We ran PET-MAD-S 1.6 (machine-learned potential) on ZnAl2Te4 (P-42m) and found that its mean κ_lat (T = 300 K) is 8.169 W/m·K, its lattice thermal conductivity perpendicular to the c axis at 300 K is 8.848 W/m·K, its c-axis lattice thermal conductivity at 300 K is 6.811 W/m·K and its κl,avg (300 K, no isotope scattering) is 8.515 W/m·K.
When the Ti-Pt-Ni-Zn compound TiPtNiZn (I4̄m2, tetragonal) (-2.25% uniaxial deformation along [100]) is calculated with HSE06, the calculated Eg is 0.00 eV.
We ran LDA on the In-Ni-Cu compound In₂NiCu (P4/mmm, tetragonal) and found that its heat of formation is -0.01 eV/atom.
We ran PBEsol on Mg4RhNi (I422) and found that its bulk resistivity × MFP, c direction is 17.08 10⁻¹⁶ Ω m², its Poisson's ratio νH in the Hill approximation is 0.296, its longitudinal wave velocity of the polycrystalline aggregate is 5.199 km s⁻¹, its vt (polycrystal) is 2.801 km s⁻¹ and its elastic Debye temperature θD is 358.6 K.
When fct CoPt (uniaxial [110] strain of +2.4%, laterally clamped) is calculated with BLYP, the DOS within ~0.2 eV of EF is 1.175 states/eV per atom, the average electron speed at the Fermi level is 3.659 10⁵ m/s, the spin polarization ratio near the Fermi energy is -67.32 % and the maximum spin magnetic moment on a single atom is 1.979 μB. Experimentally, CoPt (P4/mmm) has an ordered moment of 1.7 μB (for Co, on a powder).
We ran HSE12 on SrPtGe₃ (strontium platinum germanide) (I4mm, tetragonal) (under an applied pressure of 5 GPa) and found that its V/N is 19.4 A^3/atom.
When SnGe3Se4 (P3m1) is calculated with r2SCAN+rVV10 (remark: doubtful: it relaxed to a cell whose proportions differ from the given one's by over 8%; without LO-TO splitting), the highest Γ-point phonon frequency is 255 cm⁻¹.
When Au4InSn3 (Pmm2) (on the lattice of Au4AgSn3) is calculated with optPBE-vdW, the DOS within ~0.2 eV of EF is 0.353 states/eV per atom.
When Cu₂ScAlO₄ (copper scandium aluminum oxide) (R3̄m, rhombohedral) (superlattice with a 1 + 1 repeat) is calculated with WC (remark: doubtful: it includes the strain energy of another functional's geometry), the heat of formation is -2.25 eV/atom.
We ran PBEsol on the V-Mo-Au compound V₂MoAu (P4/nmm, tetragonal) and found that its C33 is 290.5 GPa, its C44 is 66.95 GPa, its Poisson's ratio νH in the Hill approximation is 0.347, its longitudinal wave velocity of the polycrystalline aggregate is 5.253 km s⁻¹, its vt (polycrystal) is 2.541 km s⁻¹ and its elastic Debye temperature θD is 348.2 K.
We ran PET-OMat-S (machine-learned potential) on NiCuTe (F-43m) (-1% biaxial strain in the (001) plane) and found that its V/N is 16.8 A^3/atom.
When Al6PAs3Sb2 (P-4m2) is calculated with HSE06, the calculated smallest direct gap is 1.516 eV.
When PdSb₂ (palladium antimonide) (Pnnm, orthorhombic) is calculated with HSE06 (remark: without LO-TO splitting), the highest Γ-point phonon frequency is 210 cm⁻¹.
When Ga₃B₂As₄Sb (Cm, monoclinic) is calculated with r²SCAN, the D_calc is 5.463 g/cm^3, the nearest-neighbor distance averaged over all atoms is 2.252 angstrom, the unit-cell parameter a is 12.66 angstrom, the unit-cell parameter b is 3.800 angstrom, the c-axis length is 9.428 angstrom and the lattice angle β of the conventional cell is 119.0 °.
When the Hf-Cd compound Hf₅Cd (P4/mmm, tetragonal) (+2% uniaxial deformation along [100]) is calculated with AM05, the DOS within ~0.2 eV of EF is 1.177 states/eV per atom, the strain energy is 2.736 meV atom⁻¹ and the uniaxial normal stress (compression negative) is 2.077 GPa.
We ran SevenNet-0+D3(BJ) (machine-learned potential) on rhombohedral perovskite KNbO₃ (-1% (0001) biaxial strain) and found that its strain energy is 2.158 meV atom⁻¹ and its mean in-plane stress σ∥ (positive = tensile) is -2.623 GPa.
We ran HSE06 on ZrSSe (P21/m) and found that its calculated Eg is 1.28 eV. Experimentally, ZrSSe (P-3m1) has a band gap of 1.46 eV (single crystal, n-type, approximate).
We ran MACE-MPA-0 (machine-learned potential) on TaB (Cmcm) (+0.8% biaxial strain in the (001) plane) and found that its strain energy is 2.933 meV atom⁻¹ and its mean in-plane stress σ∥ (positive = tensile) is 5.092 GPa.
We ran r²SCAN on the Nb-Co compound NbCo (P2/m, monoclinic) and found that its V/N is 13.9 A^3/atom.
We ran PET-MAD-S 1.6 (machine-learned potential) on A15 V₃Au (+0.8% (110) biaxial strain) and found that its strain energy is 1.290 meV atom⁻¹ and its mean in-plane stress σ∥ (positive = tensile) is 1.810 GPa.
We ran PET-OMAD-S (machine-learned potential) on ScAlO₃ (scandium aluminum oxide) (P2₁/m, monoclinic) and found that its GH is 70.03 GPa, its Hill-averaged Young's modulus is 181.9 GPa, its Poisson's ratio νH in the Hill approximation is 0.298, its longitudinal wave velocity of the polycrystalline aggregate is 8.508 km s⁻¹, its vt (polycrystal) is 4.560 km s⁻¹ and its elastic Debye temperature θD is 665.5 K. When ScAlO3 (Pnma) is measured, the transverse speed of sound is 4.86 km/s (polycrystal, bulk density 4.15 g/cm3). When ScAlO3 (perovskite, Pnma) is measured, the shear modulus is 140 GPa (isotropic aggregate) and the longitudinal speed of sound is 10.08 km/s (isotropic aggregate value).
When the Pd-Au-Sn compound PdAu₂Sn₄ (R3̄m, rhombohedral) (+1% uniaxial deformation along [0001]) is calculated with PET-MAD-S 1.6 (machine-learned potential), the strain energy is 0.675 meV atom⁻¹ and the uniaxial normal stress (compression negative) is 0.901 GPa.
We ran r²SCAN on SrGeSeO6 (P312) and found that its V/N is 12.6 A^3/atom.
When 1T-HfSe₂ (P3̄m1, trigonal) (uniaxial [0001] strain of +1%, laterally clamped) is calculated with SCAN+rVV10 (remark: doubtful: the pseudopotential, basis or grid may have caused an error), the strain energy is -0.167 meV atom⁻¹ and the uniaxial normal stress (compression negative) is 0.282 GPa.
We ran HSE06 on TlNaAg2Se2 (P-3m1) (on the lattice of KNaAg2Se2) and found that its calculated Eg is 0.70 eV.
We ran PBEsol on MgB (magnesium boride) (R3̄m, rhombohedral) and found that its electron-phonon resistivity at 300 K is 5.9 μΩ-cm.
We ran DD-RSH-CAM on KLiPdF₆ (potassium lithium palladium fluoride) (P312, trigonal) (keeping the RbLiPdF₆ lattice) and found that its calculated smallest direct gap is 9.464 eV.
When ZrTiVS₆ (zirconium titanium vanadium sulfide) (Cm, monoclinic) is calculated with r2SCAN+D3(BJ), the D_calc is 3.537 g/cm^3, the nearest-neighbor distance averaged over all atoms is 2.388 angstrom, the unit-cell parameter a is 12.92 angstrom, the unit-cell parameter b is 3.510 angstrom, the c-axis length is 8.252 angstrom and the lattice angle β of the conventional cell is 106.3 °.
We ran r²SCAN on SrLuAgSe₃ (strontium lutetium silver selenide) (Cmcm, orthorhombic) and found that its direction-averaged hole mass mh (harmonic mean) is 0.453 m_e.
When C4N6 (Cmce) is calculated with HSE06+D3(BJ), the lowest optical phonon frequency at Γ (imaginary shown as negative) is 51.92 cm⁻¹.
We ran PBEsol on the Zr-Ag-Al compound Zr₂AgAl (Pmmm, orthorhombic) and found that its DOS within ~0.2 eV of EF is 0.896 states/eV per atom, its average electron speed at the Fermi level is 3.881 10⁵ m/s, its GH is 43.91 GPa, its Hill-averaged Young's modulus is 116.7 GPa, its direction-averaged ρλ is 9.180 10⁻¹⁶ Ω m² and its Poisson's ratio νH in the Hill approximation is 0.329.
When Ta₄AuC₂S (P6̄m2, hexagonal) is calculated with r2SCAN+D3(BJ), the heat of formation is -0.72 eV/atom.